Q: What does PBE+rVV10L give for Zr2Ta2WRe (C2/m)?
A: The calculated electronic band gap is 0.00 eV.

Task: estimate the r²SCAN result for NaSnNbBiO6 (F-43m).
Answer: cell volume per atom 14.3 Å³/atom

Q: What does GGA-PBEsol give for In2ScAlO6 (R-3)?
A: The cell volume per atom is 11.2 Å³/atom.

Q: What does GGA-PBE give for PtCu2Ga2 (R3m)?
A: The calculated electronic band gap is 0.00 eV.

Task: estimate the GGA-PBE result for NaAgO (I4/mmm) (+2% strain applied along the [001] axis) (remark: without LO-TO splitting).
Answer: highest optical phonon frequency at Γ 485 cm⁻¹

Q: What does GGA-PBE give for Cu3VSe2S2 (Cmm2) ((010) plane strained biaxially by -2.4%)?
A: The mh* (harmonic average over directions) is 0.616 m0, the ΔE vs. the undeformed cell is 6.426 meV atom⁻¹ and the average in-plane normal stress (+ tensile, − compressive) is -1.976 GPa.

Q: What does PBEsol+U give for a sheet of V2O5 (+0.75% biaxial strain in its plane)?
A: The calculated minimum vertical band gap is 2.251 eV.

Task: estimate the GGA-PBEsol result for MgCdZn6O8 (Cm).
Answer: calculated minimum vertical band gap 0.766 eV

Q: What does GGA-PBE give for TaGeC2 (P63mc)?
A: The C33 is 308.0 GPa and the C44 is 50.93 GPa.

Q: What does LDA give for CuPt-ordered Ga0.5Al0.5As (R3m)?
A: The Hill shear modulus is 40.81 GPa, the Hill-averaged Young's modulus is 102.1 GPa, the C11 is 128.0 GPa, the C12 is 41.07 GPa and the C13 is 31.45 GPa.

Task: estimate the Stillinger-Weber (force field) result for HgZnS2 (Cm) (+0.75% biaxial strain in the (010) plane).
Answer: ΔE vs. the undeformed cell 0.939 meV atom⁻¹ and average in-plane normal stress (+ tensile, − compressive) 0.895 GPa

Q: What does GFN1-xTB (tight binding) give for NbSSe (P-3m1)?
A: The cell volume per atom is 17.1 Å³/atom.

Task: estimate the GGA-PBE result for ordered W0.5Mo0.5O3 (Cmm2) (remark: without LO-TO splitting).
Answer: highest optical phonon frequency at Γ 992 cm⁻¹

Task: estimate the PET-OMat-S (machine-learned potential) result for YAl3O6 (R3).
Answer: Hill shear modulus 95.12 GPa, Hill-averaged Young's modulus 243.2 GPa, C11 356.2 GPa, C12 151.7 GPa, C13 92.09 GPa and C33 284.3 GPa

Task: estimate the GGA-PBE result for Fe3Ni5Zn2 (P4/mmm) ((001) plane strained biaxially by -0.75%).
Answer: strain component in the direction normal to (001) 0.903 %

Q: What does GGA-PBE give for Pd3PtGe2Si2 (Pm) (+0.5% strain applied along the [100] axis)?
A: The calculated electronic band gap is 0.00 eV.

Task: estimate the PBE+D3(BJ) result for B1 MgO (-0.75% strain applied along the [110] axis).
Answer: cell volume per atom 9.3 Å³/atom
As measured, unstrained MgO (Fm-3m) has a volume of 9.31 Å³/atom (296 K, diffraction).

Task: estimate the GGA-PBE result for Mo2GeC (P-4m2) (remark: doubtful).
Answer: cell volume per atom 16.1 Å³/atom

Task: estimate the MS2 result for ordered Ge0.5Sn0.5Se2 (Imma) (remark: doubtful: it includes the strain energy of another functional's geometry).
Answer: formation energy -0.25 eV/atom

Task: estimate the r²SCAN result for TiNbGe2 (Cmmm) (under 7.5 GPa).
Answer: cell parameter a 3.601 Å, lattice parameter b 4.621 Å, lattice parameter c 7.506 Å, density 7.607 g/cm³, ⟨dNN⟩ 2.580 Å and shortest Ti–neighbor distance in the first coordination shell 2.560 Å

Q: What does GGA-PBE give for Mo9Os4Co2 (Cmm2)?
A: The max. atomic spin moment ms is 0.000 μ_B.

Task: estimate the r2SCAN+rVV10 result for TaSnSe4 (P-3m1).
Answer: density of states within about 0.2 eV of the Fermi energy 0.353 states/eV per atom

Q: What does GGA-PBEsol give for γ-CuI?
A: The Poisson's ratio (Voigt–Reuss–Hill average) is 0.343, the longitudinal sound velocity vl (polycrystalline) is 3.435 km s⁻¹, the vt (polycrystal) is 1.679 km s⁻¹ and the Debye temperature from elastic constants is 188.9 K.
Measurements on it find a longitudinal speed of sound of 2.797 km/s (zincblende, single crystal, 300 K, Hill average of single-crystal constants, ultrasonic pulse) and a Debye temperature of 165 K (from elastic constants, from the elastic constants measured by Hanson et al.).

Q: What does GGA-PBEsol give for Y2ScAlO6 (P4/mmm)?
A: The cell volume per atom is 11.2 Å³/atom.